First-principles data

- NiAs-type CrTe in P63/mmc, -1.2% biaxial strain in the (11-20) plane: SevenNet-l3i5 (machine-learned potential) energy relative to the unstrained cell 1.417 meV/atom, mean in-plane stress, positive in tension -0.809 GPa
- CaNi5 in P6/mmm: LDA density of states within about 0.2 eV of the Fermi level 1.349 states/eV per atom, largest spin moment on one atom 0.000 μB
- pyrite-type MgTe2 in Pa-3, +1.5% biaxial strain in the (111) plane, other dimensions held: HSE06@PBE calculated band gap 1.84 eV
- HfVTe4, sheet: PBE spin polarisation near the Fermi level 56.47 %, largest spin moment on one atom 1.431 μB
- Hf2Zr3S7Se3 in P3m1: HSE06@PBE calculated band gap 1.28 eV
- Al$_{3}$BN$_{4}$ in P$\bar{4}$3m, no. 215, +2.4% biaxial strain parallel to (001): PBEsol density 3.249 g/cm³, mean distance to the nearest neighbour 1.750 Å, shortest distance from B to its first shell of neighbours 1.664 Å, longest distance from B to its first shell of neighbours 1.664 Å, strain normal to the (001) plane -2.491 %
- Mg$_{2}$Li in P$\bar{6}$m2, no. 187: LDA calculated band gap 0.00 eV
- GeTe in P63/mmc: PBEsol volume 27.4 Å³/atom; vs experiment: GeTe (Fm-3m): volume = 26.81 Å³/atom (diffraction)